First-principles data

RPBE//rev-vdW-DF2 predicts that CH₂C(O)CHCHCHCH on Rh(111) (remark: the same calculation in rev-vdW-DF2 missed its lab check) has a ΔEf (vs. CH₄(g), H₂O(g), H₂(g)) of 7.81 eV.
r2SCAN+rVV10 predicts that a B_Te center in rhombohedral germanium telluride has a shortest B–Ge separation, defect charge -3 of 2.24 Å and an off-center distance of the B dopant, charge state -3 of 0.18 Å.
PBE0-D3(BJ)//ωB97X-D3(BJ) gives gas-phase SOI₂ fragmenting into SI₂ and atomic oxygen (remark: not checked against measurements) a ΔE_diss(0 K) of 3.91 eV.
DFT (r2SCAN) predicts that an In atom (bonded to 6 O; 3.16 Å from the defect) at interstitial H (charge -1; as a hydroxyl; nearest metals In at 2.6 Å, In at 2.7 Å, In at 2.7 Å, In at 3.2 Å and In at 3.2 Å) in a-In₂O₃ (remark: not checked against measurements; a learned potential made the glass; it may ionize in a larger cell; metals trap two of the electrons, and in HSE06 such forms are almost never as stable as charge +1; includes a lasting rearrangement of the glass; without the cell's charged background, about 0.2 eV higher per unit of positive charge; with the core hole its sign may differ) has an In 1s binding energy shift without final-state effects, relative to the In average in the defect-free film of 0.17 eV and an initial-state ΔBE(In 1s) vs. the same atom without the defect of 0.15 eV.
r2SCAN+rVV10 on rescaled r2SCAN geometries gives one B atom captured by the Ni monovacancy in Ni₃Si (trinickel silicide) in Pm3̄m (B next to 8 Ni and 4 Si, including the vacancy's formation, B taken from B2H6 with release of H2, removed Ni referred to the pure element) (remark: not checked against measurements) a heat of solution without zero-point correction of 1.07 eV and an impurity solution energy after r2SCAN zero-point correction of 0.67 eV.
hybrid DFT (HSE06) predicts that a Ga_Si center in beta-silicon nitride in P6₃/m (charge 0, spin 1/2, about Cs symmetry, nucleus: Si with 4 N at 1.72 to 1.74 Å, 4.22 Å from the atom with the most spin, mean of 2 alike) (remark: the isotropic part lacks core polarization) has a ²⁹Si principal hyperfine coupling constant (smallest in magnitude) of 1.02 MHz, a middle principal silicon-29 HFC value by magnitude of 1.51 MHz and a largest-magnitude principal value of the ²⁹Si hyperfine tensor of 1.59 MHz.
RPBE//r2SCAN+rVV10 gives the removal of one surface atom as Mo(g) on Br/Mo(110) with 1.2 Br atoms nm⁻² adsorbed on the originally clean surface (0.84 nm² cell) (remark: not checked against measurements; an upper bound) a lowest removal energy found among the sites, with any ligands supplied by the surface of 6.73 eV.
HSE06 on r2SCAN geometries gives a Ga atom (bonded to 4 O at 1.80 to 1.90 Å) in amorphous Ga-Zn oxide (Ga:Zn = 1:2) (defect-free, quenched sample 2) (remark: such values missed their lab check; a learned potential made the glass; the sign means little, as η is near 1) a C_Q (e²qQ/h) of ⁷¹Ga of 14.9 MHz.
DFT (r2SCAN) gives a Zn atom (bonded to 5 O at 2.04 to 2.22 Å) in amorphous multicomponent oxide with In, Ga and Zn cations in a mole ratio of 3:1:2 (defect-free, quenched sample 6) (remark: such values missed their lab check; a learned potential made the glass) a QCC C_Q for Zn-67 of -6.7 MHz and an asymmetry ηQ of the quadrupole coupling tensor of 0.86.
DD-PBE0 on HSE06 geometries predicts that P on Si's site next to a vacancy of Si in α-quartz SiO2 in P3221 (charge 0, spin 1/2, about C1 symmetry, nucleus: Si with 4 O at 1.60 to 1.62 Å, 3.59 Å from the atom with the most spin) has a net spin within the atom's Voronoi cell of 0.000 electrons.
DFT (r2SCAN) gives Sb substituting for Si at the metastable form of the coincidence interface of Si-terminated NiSi2(111) with O-terminated α-quartz SiO2(0001) (substituting for Si 2.0 Å from the interface plane, one solute atom per 0.88 nm², matched at 7:4 surface cells, rotated by 19.1°, SiO2 strained by 2.4% and 2.4%) (remark: not checked against measurements; an idealized interface, with no sites tried inside the SiO2; the partner has distorted; the clean interface may be only metastable) a segregation energy E_seg (zero: solute substituting in bulk NiSi₂, negative: bound) of -1.26 eV.
DFT (r2SCAN) predicts that an O atom (bonded to 1 Ga and 2 Zn; 3.94 Å from the defect) at an O vacancy (charge +2; the missing O was bonded to 1 In and 3 Zn; nearest metals Zn at 1.9 Å, Zn at 2.1 Å, In at 2.2 Å, Zn at 2.5 Å and Zn at 3.6 Å) in amorphous multicomponent oxide with In, Ga and Zn cations in a mole ratio of 1:1:4 (remark: not checked against measurements; a learned potential made the glass; without the cell's charged background, about 0.2 eV higher per unit of positive charge; with the core hole its sign may differ) has an O 1s binding energy shift without final-state effects, relative to the O average in the defect-free film of -0.39 eV and an initial-state ΔBE(O 1s) vs. the same atom without the defect of 0.09 eV.
HSE06-D3(BJ)//r2SCAN+rVV10 with a CCSD(T) cluster correction gives the etch step (*Si)2Si(OH)2 + H2O(g) + H2O(g) → (*Si)Si(OH)3 + *SiH + H2O(g) (H2O breaking the Si-Si back bond, with a second H2O as the proton's relay; once the site has reacted with 1 H2O) on Si(100)-(2×1) surface with every surface dimer terminated by one H per atom (1.18 nm² cell) (remark: not checked against measurements) a pre-reaction coadsorption energy of both molecules, negative when bound of -0.95 eV, a ΔE (separated reactants → separated products) of -0.88 eV, a final-state energy before desorption, relative to the separated reactants of -1.11 eV and a desorption energy of the volatile product of 0.23 eV.
DFT (r2SCAN) gives an O vacancy near the interface of amorphous HfO2 on amorphous Al2O3 (0.9 Å into the amorphous Al2O3 from interface 1, total charge +2, reaction: H in the O vacancy + H on a nearby anion → the vacancy + H2) (remark: one path at one site in one model; the reactants have a lower arrangement; not checked against measurements) an activation energy of the forward reaction of 0.09 eV and a reaction energy ΔEr (EFS − EIS) of -2.02 eV.
DFT (r2SCAN) gives SrAg₂Ge₂ (strontium silver germanide) in I4/mmm a unit cell dimension a of 4.457 Å and a c-axis lattice parameter of 10.817 Å. In the lab, it shows a = 4.45, c = 10.85 Å (diffraction).
hybrid DFT (HSE06) gives interstitial Zr inside the layer in free-standing monolayer 1T-ZrSe2 (remark: depends on the cell's size; the same atoms are lower as another defect; not checked against measurements) a q = 0 formation energy w.r.t. hcp Zr of 1.04 eV, an E^f(q = 0) at the Zr-rich limit of 1.04 eV and an E^f(q = 0) at the Se-rich limit of 5.74 eV.
r2SCAN on rescaled PBEsol geometries predicts that an isolated [111] wire in vacuum, 1.06 nm in diameter, of CoAl (cobalt aluminide) in Pm3̄m (38 atoms per repeat, as Al19Co19) (remark: this method missed its lab check on elements' work functions) has a workfunction ϕ of 4.64 eV.
DFT (r2SCAN) gives wurtzite ZnO with Cd on 33.3% of the cation sites (stress-free, one quasi-random Zn32Cd16O48 cell, uniform polarization reversal through the layered hexagonal structure) (remark: the same calculation in r2SCAN+rVV10 missed its lab check; real films switch at far lower fields) a forward intrinsic coercive field (maximum-slope estimate from the switching path) of 15.0 MV/cm and an intrinsic coercive field from the maximum slope of the switching path, backward of 15.3 MV/cm.
ωB97M-V//ωB97X-D3(BJ) predicts that gaseous Au(PMe3) (name: (trimethylphosphine)gold) (remark: not checked against measurements; unsure, as CCSD(T) disagrees) has a vertical detachment energy of the anion (weakly bound fragments) of 2.11 eV.
r2SCAN+rVV10 predicts that H2 adsorbed on Mo(CO)₆-treated amorphous HfO₂ (6.7 OH/nm², Mo(CO)₅ adsorbed, CO released) (1.19 nm² cell) (remark: one patch of a glass that a learned potential made) has a shortest H–H distance between the molecule and the surface of 2.13 Å and an adsorbate net charge from Bader analysis of 0.00 e.
DFT-LDA gives yttrium-doped HfO₂, monoclinic P21/c polymorph, 12.5% cation-site substitution, 3.12% of O sites vacant as compensation (clamped to the polar phase's (001) plane at 0% biaxial strain, in its own lowest orientation, one quasi-random Hf28Y4O62 cell) (remark: not checked against measurements) a mean static k value at fixed strain of 17.0, a clamped out-of-plane static dielectric constant with the long axis normal to the film and the 2-fold axis in-plane of 14.9, an average high-frequency dielectric constant ε∞ of 4.86, a smallest eigenvalue of the static εr tensor at zero strain change of 14.7, an intermediate principal value of the clamped static dielectric tensor of 17.8 and a highest principal static k value at fixed strain of 18.6.
ωB97M-V/SMD//B3LYP-D4 predicts that Si–N bond rupture in the Si(OSiH₃)₂(OH)-NHSiH₃ cluster model of silicon oxynitride on acid hydrolysis by H₃O⁺ in aqueous medium (3 further explicit waters, etchant at 1 mol/L, associative path) (remark: this method missed its lab check; the change with temperature is unreliable; ωB97M-V's Si-N barriers are far below those from measured etch rates) has a Gibbs free energy barrier at 80 °C (largest rise from the reactants or any preceding minimum) of 59.1 kJ mol⁻¹, a common logarithm of the transition-state theory (TST) rate per bond per second in 1 molar etchant at 80 °C of 4.1, a Gibbs free energy barrier at 160 °C (largest rise from the reactants or any preceding minimum) of 75.5 kJ mol⁻¹ and a common logarithm of the transition-state theory (TST) rate per bond per second in 1 molar etchant at 160 °C of 3.8.
harmonic transition-state theory on r2SCAN+rVV10//rev-vdW-DF2 predicts that the reaction cyclo[CH(SiH3)CHCHCHCH]* → (Cp)* + SiH3* on Si/Ti-terminated C54-TiSi2(131) (axes a < b < c) (remark: the same calculation in rev-vdW-DF2 missed its lab check on barriers) has a log10(kf/s⁻¹) at 200 °C of 7.1, a log10(kf/s⁻¹) at 300 °C of 8.2, a log10(kf/s⁻¹) at 400 °C of 9.0, a lg(k_rev/s⁻¹) at 300 °C, site-normalised, unit coverages of -3.8 and a log10 of the probability of reaction per surface impingement from the gas at 300 °C of 0.0.
HSE06 + Boltzmann transport with a constant mean free path predicts that AlB₂ (aluminum diboride) in P6/mmm (r2SCAN structure) (remark: not checked against measurements) has a three-axis average of the transverse orbital MR at a field-mean free path product of 100 T nm of 0.20 %, a three-axis average of the transverse orbital MR at a field-mean free path product of 1000 T nm of 7.6 %, an orbital Δρ/ρ (B ∥ I, three-axis average, Bℓ = 100 T nm) of 0.050 % and an orbital Δρ/ρ (B ∥ I, three-axis average, Bℓ = 1000 T nm) of 2.5 %.
DFT (r2SCAN) gives an O atom (bonded to 3 In at 2.02 to 2.09 Å) in amorphous ternary oxide containing indium and gallium in a mole ratio of 3 to 1 (defect-free, quenched sample 1) (remark: such values missed their lab check; a learned potential made the glass) an electric quadrupole coupling constant C_Q of the O-17 nucleus of 4.48 MHz and an asymmetry ηQ of the quadrupole coupling tensor of 0.51.
r2SCAN+rVV10//rev-vdW-DF2 gives the reaction Al(C2H5)2* → Al(C2H5)* + C2H5* on Al/Rh-terminated RhAl(110) (remark: the same calculation in rev-vdW-DF2 missed its lab check) an ETS − EIS, with the adsorbed reactant as initial state of 0.22 eV.
HISS predicts that one N atom replacing one O atom in a-Ga₂O₃ (at an O site originally bonded to Ga at 1.82 Å, Ga at 1.91 Å, Ga at 1.95 Å, Fermi level at the conduction band minimum, against ½N2 and ½O2) (remark: a learned potential made the glass; not checked against measurements, and a related check on crystals missed; one site in one model) has an E^f (q = +1) of 7.35 eV and an E^f (q = -1) of 3.49 eV.
DFT (PBEsol) predicts that polar orthorhombic (Pca21) Hf0.5Zr0.5O2 with Cd on 3.12% of the cation sites and compensating vacancies on 1.56% of the O sites (stress-free, one quasi-random Zr16Hf15CdO63 cell, single domain, axis 1 the long one and 3 along the polarization as counted from fluorite) (remark: not checked against measurements) has an elastic stiffness constant C11 of 363 GPa, an elastic stiffness constant C22 of 369 GPa, an elastic stiffness constant C33 of 368 GPa, an elastic stiffness constant C23 of 127 GPa, an elastic stiffness constant C13 of 118 GPa and an elastic stiffness constant C12 of 146 GPa.
DD-RSH-CAM predicts that a Coᵢ center in ZnSe (zinc selenide) (remark: a lower state may be missing; a further charge may be stable; this method missed its lab check) has a highest stable charge state of 2 e and a lowest thermodynamically stable charge state of 0.00 e.
hybrid DFT (HSE06) predicts that a Zn_Ge center in rutile germanium dioxide in P4₂/mnm (in its lowest form at each charge) (remark: the supercell may bias an open shell's anisotropy; not checked against measurements) has a minimum principal component of the elastic dipole tensor for q = 0 (positive = expansive) of 8.6 eV, a median of the three elastic dipole tensor eigenvalues for the defect with charge 0 (positive when the crystal tends to expand) of 15.1 eV and a highest principal component of the elastic dipole tensor, P_max (charge state 0, positive for expansion of the host) of 17.2 eV.
harmonic transition-state theory on optB88-vdW//rev-vdW-DF2 gives the surface reaction Al(CH₃)₂Cl(ads) + TaF₅(ads) → Al(CH₃)₂ClF(ads) + TaF₄(ads) on Al-terminated Al₃Ta(110) (remark: the same calculation in rev-vdW-DF2 missed its lab check on barriers; further bonds break past the saddle) a lg(kf/s⁻¹) at 200 °C, site-normalised, unit coverages of 9.7, a lg(kf/s⁻¹) at 300 °C, site-normalised, unit coverages of 10.3, a lg(kf/s⁻¹) at 400 °C, site-normalised, unit coverages of 10.6 and a lg(k_rev/s⁻¹) at 300 °C, site-normalised, unit coverages of 4.3.
RPBE gives antimony cluster (n = 4) on a bare TiN(100) substrate (unreacted with the surface) (remark: the same calculation in r2SCAN+rVV10 missed its lab check) an energy of the heaped or upright form less the flat-lying form of 0.55 eV.